DFT results

Formula  Symmetry  Case  Functional  Remark  Result  experiment
orthorhombic In₂Al₂PBi₃  Pmm2  +2.4% (010) biaxial strain, out-of-plane dimension fixed  DFT-PBEsol  -  mean distance to the closest neighbouring atom 2.659 Å; d_min(Bi–first shell) 2.786 Å; d_max from Bi to its first coordination shell 2.918 Å  -
ordered SiAs₀.₅P₀.₅  -  nanosheet, biaxial in-plane strain ε = +2%  PET-OMAD-S (machine-learned potential)  -  elastic strain energy 7.003 meV atom⁻¹; average in-plane stress (tensile positive) 1.770 N/m  -
NaGe2  P-3m1  -  PBE+D3(BJ)  -  density of states within about 0.2 eV of the Fermi energy 0.453 states/eV per atom; mean Fermi speed 5.008 10⁵ m/s  -
orthorhombic HfO₂ (hafnium oxide)  Pca2₁  under biaxial strain of +1.6% in the (010) plane  WC  doubtful  conduction-band effective mass 1.71 m_e  -
trigonal YGa₄AlN₆ (yttrium gallium aluminum nitride)  P3m1  -  DFT-PBE  -  length of lattice vector a 3.284 Å; c-axis length 16.15 Å; density ρ 5.269 g/cm3; mean distance to the closest neighbouring atom 1.980 Å  -
W2Se3Te  P3m1  -  optB88-vdW  -  hole effective mass (harmonic mean over directions) 0.992 m_e  -
tetragonal ordered TiGe₀.₅Si₀.₅  P4/mmm  -  MACE-MPA-0 (machine-learned potential)  -  softest optical mode frequency at q = 0 (negative if unstable) 104.9 1/cm  -
cubic HgF₂ (mercuric fluoride)  Fm3̄m  under 10 GPa  GW (G₀W₀@PBE)  -  calculated E_g 2.72 eV  -
CoPS4  -  sheet  HSE03  -  electron affinity 4.46 eV  -
tetragonal CaV₄O₉ (calcium vanadium oxide)  P4/n  -  PBE+U  -  magnetization M 0.29 μB per atom  -
NbS2  -  sheet  GFN1-xTB (tight binding)  -  density of states within about 0.2 eV of the Fermi energy 1.476 states/eV per atom  -
Ti2NbCN2  Amm2  -0.5% biaxial strain in the (100) plane  PET-OMAD-S (machine-learned potential)  -  mean atomic volume 9.9 Å^3/atom  -
orthorhombic SnSi₂Ge₃  Imm2  -1% uniaxial strain parallel to [001]  HSE06@PBE  -  calculated smallest direct gap 1.158 eV  -
orthorhombic KCu₂NbSe₄ (potassium copper niobium selenide)  Ama2  under biaxial strain of -1.6% in the (001) plane  DFT-PBE  -  length of lattice vector a 7.710 Å; unit-cell edge length b 19.01 Å; c-axis length 5.761 Å; density ρ 4.523 g/cm3; mean distance to the closest neighbouring atom 2.564 Å; d_min(Nb–first shell) 2.422 Å  KCu2NbSe4 (Ama2): a = 7.645, b = 18.791, c = 5.663 Å (diffraction, on the paper's own axes)
cubic intermetallic ThNi₂  Fd3̄m  -  DFT-PBEsol  -  Poisson's ratio ν_H in the Hill approximation 0.355; v_L (polycrystal) 4.122 km s⁻¹; aggregate shear-wave velocity V_S 1.953 km s⁻¹; Debye temperature derived from elastic moduli 261.6 K  -
orthorhombic ScPb₂SbO₆  Imm2  -  AM05  -  calculated smallest direct gap 2.922 eV  -
monoclinic RuFeTe₂Se₂  P2/m  -  revPBE  doubtful  formation energy from the elements -0.20 eV atom⁻¹  -
monoclinic ordered RuGe₀.₅Si₀.₅  P2₁  ε = +1.5% along [010], all other strain components zero  PET-OMat-S (machine-learned potential)  without LO-TO splitting  highest phonon wavenumber at q = 0 (without LO–TO splitting) 403 1/cm  -
monoclinic ordered In₀.₂₅Ga₀.₂₅Al₀.₅N  Cm  +3% uniaxial strain parallel to [001]  DFT-PBE  -  length of lattice vector a 12.04 Å; unit-cell edge length b 3.221 Å; c-axis length 11.65 Å; density ρ 4.947 g/cm3; mean distance to the closest neighbouring atom 1.948 Å; d_min(Ga–first shell) 1.926 Å  -
tetragonal ordered CuGa₀.₅Al₀.₅Se₂  I4̄  ε = +3% along [100], all other strain components zero  GLLB-SC  -  calculated smallest direct gap 1.495 eV  -
Pd2Ge  P63/mmc  at 7.5 GPa  rSCAN  -  density of states within about 0.2 eV of the Fermi energy 0.435 states/eV per atom  -
tetragonal cesium superoxide  I4/mmm  +2% (001) biaxial strain, out-of-plane dimension fixed  DFT-r2SCAN  without LO-TO splitting  highest phonon wavenumber at q = 0 (without LO–TO splitting) 1207 1/cm  unstrained CsO2 (I4/mmm): highest zone-centre phonon 1137 cm⁻¹ (300 K, Raman)
cubic MnS (manganese sulfide)  Fm3̄m  -  PET-OMat-S (machine-learned potential)  not the ground state; without LO-TO splitting  highest phonon wavenumber at q = 0 (without LO–TO splitting) 259 1/cm  MnS (rock salt, Fm-3m): highest zone-centre phonon 185 cm⁻¹ (infrared reflectance)
monoclinic ordered NbWAs₁.₅P₂.₅  Cm  +2% uniaxial strain parallel to [010]  DFT-r2SCAN  -  elastic strain energy 4.152 meV atom⁻¹; longitudinal stress in uniaxial tension (+) or compression (−) 3.793 GPa  -